First-principles data

crystal	symmetry	case	method	remark	result	observed
RbNiH	Cmcm	-	GGA-PBEsol	-	longitudinal sound velocity vl (polycrystalline) 2.955 km/s; transverse sound velocity vt of the polycrystalline aggregate 1.533 km/s; ΘD (elastic) 185.7 K	-
LaTi2PdRh	Fmm2	-	DFT-LDA	doubtful: it includes the strain energy of another functional's geometry	mixing energy relative to LaTi2Rh2 and LaTi2Pd2 in the I4/mmm structure -15.96 meV atom⁻¹	-
OsTlOCl4	C2/m	+3% biaxial strain in the (100) plane	rVV10	without LO-TO splitting	highest phonon wavenumber at q = 0 (without LO–TO splitting) 550 cm⁻¹	-
CdSnS2	C2/m	-	r2SCAN+SOC	doubtful: it includes the strain energy of another functional's geometry	E_f -0.6 eV atom⁻¹	-
Sr3Ti2ZrO9	P-3m1	-	HSE06 hybrid DFT	-	computed minimum direct energy gap 3.956 eV	-
CaO	P63/mmc	-	r2SCAN meta-GGA	without LO-TO splitting	highest phonon wavenumber at q = 0 (without LO–TO splitting) 387 cm⁻¹	CaO (Fm-3m): highest zone-centre phonon 311 cm⁻¹
BaCrF6	R-3m	-	MVS	-	computed band gap 0.0 eV	-
K2NaIrH6	Fm-3m	-	GGA-PBEsol	-	static εr 9	-
In4Ge2TeS	I-4	-	HSE06 hybrid DFT	-	mass density 5.237 g/cm3; mean nearest-neighbor separation 2.654 Å; a 6.212 Å; c-axis lattice parameter 12.56 Å; average distance d_avg from Te to the 4 nearest atoms 2.897 Å; average distance d_avg from S to the 4 nearest atoms 2.686 Å	-
EuY2O4I	P4/mmm	-	GGA-PBEsol	-	second-order elastic constant C44 4.98 GPa; maximum local spin moment 6.069 μB; Hill-averaged Poisson ratio 0.330	-
ScGa2Al2N5	R3m	-1% biaxial strain in the (0001) plane	PET-OMat-S (machine-learned potential)	-	softest optical mode frequency at q = 0 (negative if unstable) 68.84 cm⁻¹	-
Ca10MgCd	I4/mmm	-	r2SCAN meta-GGA	-	DOS within ~0.4 eV of EF 0.944 states/eV per atom	-
PdS2Cl6	P-1	at 1 GPa	rVV10	-	computed minimum direct energy gap 1.279 eV	-
MgZn3STe2Se	Pmm2	-	MGGAC	-	computed band gap 2.2 eV	-
Li2Al2S3Se	C2	-	r2SCAN+D3(BJ)-ATM	-	E_f -1.5 eV atom⁻¹	-
HfAu2	I4/mmm	-	OFR2	-	DOS within ~0.2 eV of EF 0.487 states/eV per atom; ⟨vF⟩ 3.197 10⁵ m/s	-
Rh4NiPtAl6	I4/mmm	-	SevenNet-0 (machine-learned potential)	-	modulus of rigidity (Hill average) 30.39 GPa; isotropic Young's modulus in the Voigt–Reuss–Hill (VRH) scheme 86.51 GPa; highest Γ-point phonon frequency of the simulation cell 340.3 cm⁻¹; mixing energy relative to Rh2NiAl3 and Rh2PtAl3 in the P4/mmm structure -8.650 meV atom⁻¹; Hill-averaged Poisson ratio 0.423; longitudinal sound velocity vl (polycrystalline) 5.205 km/s	-
Ti4CAs2N	P-3m1	on the lattice of Ti4CSb2N	r2SCAN+SOC	-	DOS within ~0.2 eV of EF 0.557 states/eV per atom	-
Cd2STe	Pmn21	-	DFT-LDA	-	computed band gap 0.3 eV	-
TiNiCuAl	F-43m	-	SCAN	-	DOS within ~0.2 eV of EF 0.479 states/eV per atom; ⟨vF⟩ 3.453 10⁵ m/s	-
Hf2ZrCN2	P3m1	+3% uniaxial strain along [11-20], other dimensions held	HSE12s	-	computed band gap 0.0 eV	-
V5Al	Cmmm	at 10 GPa	HSE06 hybrid DFT	without LO-TO splitting	highest phonon wavenumber at q = 0 (without LO–TO splitting) 420 cm⁻¹	-
GaAl3N3As	Cm	at 4 GPa	MVS	-	DOS within ~0.2 eV of EF 0.047 states/eV per atom	-
FeAl	Imma	+3% biaxial strain in the (001) plane, other dimensions held	GGA-PBEsol	-	net magnetization 0.9 μB per atom	-